Computed values

Bi2Ru2O7 in Fd-3m | DFT (LDA) | volume: 11.8 Å³ per atom
Nb4As3P in C2, +1.6% biaxial strain in the (010) plane | DFT-PBEsol | volume: 17.0 Å³ per atom
LaPdAl3 in I4mm, No. 107 | DFT-PBE | volume: 20.7 Å³ per atom
ordered HgSe0.2Te0.8 in R3m, No. 160 | PBE+D3 | volume: 34.1 Å³ per atom
Ca2InN in Cmcm, No. 63 | PET-MAD-S 1.6 (machine-learned potential) | volume: 22.0 Å³ per atom [expt.: volume = 22.16 Å³/atom (diffraction)]
CuF2 (copper(II) fluoride) in Pbca, No. 61 | rVV10 (remark: not the ground state) | volume: 11.2 Å³ per atom [expt.: CuF2 (P21/c): volume = 11.57 Å³/atom (diffraction)]
ordered Hg0.25Mg0.75S0.75Te0.25 in Cm, No. 8 | DFT-PBEsol | volume: 25.4 Å³ per atom
BaPbZr2O6 in P4/mmm, No. 123 | PET-OMAD-S (machine-learned potential) | volume: 14.4 Å³ per atom
hcp tantalum | DFT-PBEsol | volume: 18.0 Å³ per atom [expt.: Ta (P-421m): volume = 18.44 Å³/atom (295 K, diffraction)]
Sr2SbTaO6 in P4/mmm, No. 123, under 8 GPa pressure | DFT-PBE | volume: 14.0 Å³ per atom
ordered W0.5Mo0.5B2 in P-6m2, No. 187 | DFT-PBE | volume: 9.2 Å³ per atom
ordered BiSbSe1.5Te1.5 in R3m, No. 160, (0001)-plane biaxial strain: +2% | PBE+D3(BJ) | volume: 30.3 Å³ per atom
ordered In0.5Ga0.5Se0.5Te0.5 in Ima2, No. 46 | DFT-PBEsol | volume: 26.3 Å³ per atom
PbGeCSi in R3m, No. 160, under 4 GPa pressure | revPBE | volume: 18.2 Å³ per atom
La4PdNiO8 in C2/m, No. 12 | DFT-PBE (remark: not the ground state) | volume: 15.1 Å³ per atom
InGaAlN3 in Cm, No. 8 | DFT-PBE | volume: 12.6 Å³ per atom
NbSiC2 in P-4m2, No. 115 | PET-OMat-S (machine-learned potential) | volume: 12.5 Å³ per atom
MnFeNi2P2 in Pmn2_1, No. 31, under uniaxial strain of +1% in the [100] direction | PET-OMat-S (machine-learned potential) | volume: 11.2 Å³ per atom
B2NP in C2/m, No. 12 | r2SCAN+rVV10 | volume: 12.4 Å³ per atom
TaNb2C3 in P-6m2, +1.2% biaxial strain in the (0001) plane | PET-MAD-S 1.6 (machine-learned potential) | volume: 13.4 Å³ per atom
ordered In0.4Ga0.6As in R3m, No. 160, (0001)-plane biaxial strain: +0.75% | PET-MAD-S 1.6+D3(BJ) (machine-learned potential) | volume: 25.0 Å³ per atom
zinc-blende aluminum phosphide, under uniaxial strain of -0.75% in the [001] direction | GFN1-xTB (tight binding) | volume: 21.4 Å³ per atom
Sb2CO5 in Imm2, at 3 GPa | PBE+D3(BJ) | volume: 12.6 Å³ per atom
Sc2BiFeO6 in Cm, No. 8, (001)-plane biaxial strain: -1% | PET-OMat-S (machine-learned potential) | volume: 17.7 Å³ per atom